Computed values

Task: estimate the PBEsol result for a (11-20)-oriented surface of ordered AlP0.4As0.6 [No. 160] (5.9 Å thick).
Answer: E_surf 0.92 J/m^2

Q: What does TPSS give for a Zr_Hf center in HfTa2C3 [No. 139] (doped with 20% zirconium)?
A: The density of electronic states g(E) within roughly 0.4 eV on either side of the Fermi level is 0.293 states/eV per atom.

Task: estimate the PBE result for a (11-20)-oriented surface of In5NP2As2 [No. 160] (8.3 Å thick).
Answer: nearest-neighbor distance averaged over all atoms 2.462 Å, distance between the top and bottom atomic planes of the slab 7.310 Å and shortest interatomic distance 2.106 Å

Task: estimate the PBE result for a P_Te center in a sheet of TiPtSe3Te (1-in-6 replacement).
Answer: density of electronic states g(E) within roughly 0.4 eV on either side of the Fermi level 0.229 states/eV per atom

Q: What does PBEsol give for a neutral V_Bi center in a sheet of CdBiO2Cl (calculated in a cell of 20 atoms)?
A: The net magnetic moment of the simulation cell (spin only) is 1 μ_B and the largest single-site spin moment (m_max) is 0.197 μ_B.

Task: estimate the AM05 result for PdAl2 [No. 225].
Answer: density of electronic states g(E) within roughly 0.2 eV on either side of the Fermi level 0.386 states/eV per atom and Fermi-surface average of vF 10.65 10⁵ m/s

Task: estimate the r2SCAN result for a Pb_Al center (site 4 of 5) in InAl5N6 [No. 8] (1-in-10 replacement) (remark: doubtful: it includes the strain energy of another functional's geometry).
Answer: substitution energy E_sub 6.12 eV

Q: What does r2SCAN+rVV10 give for Sb substituting for S (site 4 of 4) in WMo3S8 [Pmm2] (1 in 16) (remark: doubtful: the moment doesn't fit the electron count, so bands are partly filled on this k-mesh)?
A: The net magnetic moment of the simulation cell (spin only) is 0.875 μ_B and the largest single-site spin moment (m_max) is 0.153 μ_B.

Task: estimate the PET-OMat-S (machine-learned potential) result for a (1 0 0)-oriented surface of AgBiSCl2 [No. 63] (8.0 Å thick).
Answer: E_surf 0.17 J/m^2

Q: What does PBE give for a (10-10)-oriented surface of ordered Si0.5Sn0.5 [No. 186] (film thickness: 7.3 Å, termination: H)?
A: The E_vac − E_CBM is 3.59 eV.

Q: What does r2SCAN give for a neutral V_Al center (11-fold site) in delta-Pd2Al3 [No. 164] (supercell of 30 atoms, under palladium-rich conditions) (remark: doubtful: it includes the strain energy of another functional's geometry)?
A: The defect formation energy is 1.28 eV.

Task: estimate the r2SCAN result for SrSnS2 [No. 14].
Answer: formation enthalpy -1.51 eV per atom

Task: estimate the HSE06@PBE result for θ-aluminum oxide [No. 12].
Answer: calculated minimum direct band gap 6.892 eV
Experiment gives Al2O3 (sapphire, R-3c) a band gap of 9.0 eV (300 K).

Q: What does PBE+D3(BJ) give for an isolated sheet of NbSnS2Se2 [No. 10] (layer count 2) (remark: doubtful: the cells may differ in a second way, such as a distortion that only some of them made, so their differences needn't come from the stated change)?
A: The nearest-neighbor distance averaged over all atoms is 2.512 Å, the thickness between the outermost atoms is 8.934 Å and the average spacing between neighboring layers is 5.835 Å.

Q: What does PBE+D3(BJ) give for a P_Se center in ordered ReS1.5Se0.5 [No. 6] (1-in-4 replacement)?
A: The density of electronic states g(E) within roughly 0.4 eV on either side of the Fermi level is 0.301 states/eV per atom.

Q: What does r2SCAN give for a C_B center in cubic boron arsenide [No. 216] (1-in-27 replacement)?
A: The calculated maximum bandgap in the neighbourhood of the Fermi energy is 0.771 eV and the calculated ε(lowest unoccupied) − ε(highest occupied) is 0.000 eV.
Experiment gives undoped BAs (zincblende, F-43m) a band gap of 1.83 eV (single crystal, UV-Vis transmission).

Q: What does PBEsol give for a Pd_Cu center in RuCu2Al6 [No. 164] (1-in-8 replacement)?
A: The substitution energy E_sub is -1.29 eV.

Q: What does PBEsol give for a S_Se center (3-fold site) in Nb4VSe8 [No. 194] (1-in-16 replacement)?
A: The density of electronic states g(E) within roughly 0.4 eV on either side of the Fermi level is 0.409 states/eV per atom, the near-EF spin polarization is 30.64 %, the net magnetic moment of the simulation cell (spin only) is 3.323 μ_B and the largest single-site spin moment (m_max) is 1.543 μ_B.

Task: estimate the MACE-MPA-0 (machine-learned potential) result for a neutral N vacancy (site 6 of 6) in GaAlN2 [P3m1] (48-atom cell, from the pure elements).
Answer: defect formation energy 5.48 eV

Task: estimate the PBEsol result for a Te_S center (next to 1 Cd and 3 Zn) in ordered Cd0.5Zn0.5S [No. 156] (1-in-18 replacement).
Answer: substitution energy E_sub 0.72 eV

Task: estimate the rev-vdW-DF2 result for delta′-Ti2N [I41/amd] (remark: doubtful: it includes the strain energy of another functional's geometry).
Answer: formation enthalpy -1.43 eV per atom
In the lab, Ti2N (P42/mnm) shows a formation enthalpy of -397.4 kJ/mol, or -1.373 eV/atom (handbook value quoted as experimental).

Task: estimate the PBE result for an O_N center (next to 3 Si) in Hf3Si3N8 [No. 146] (1-in-16 replacement).
Answer: unit-cell parameter a 9.345 Å, c lattice constant 6.708 Å, average of the 3 shortest interatomic distances from the doping site 1.923 Å and volumetric strain based on volume per atom 1.991 %

Task: estimate the HSE06 result for a slab model of the (111) surface of Cs2GeCl6 (cesium hexachlorogermanate) (~11 Å thick).
Answer: calculated minimum direct band gap 3.656 eV

Q: What does r2SCAN+D4 give for a sheet of In2SeS [R3m] (1 layer)?
A: The cleavage energy is 0.21 J/m^2.